C6H10Br4FeN2 (P21/m): calculated and measured properties

### Volume
| source | value | notes |
|---|---|---|
| r2SCAN+rVV10 | 13.17 Å³/atom | calculated |
| lab | 14.25 Å³/atom | 294 K, diffraction |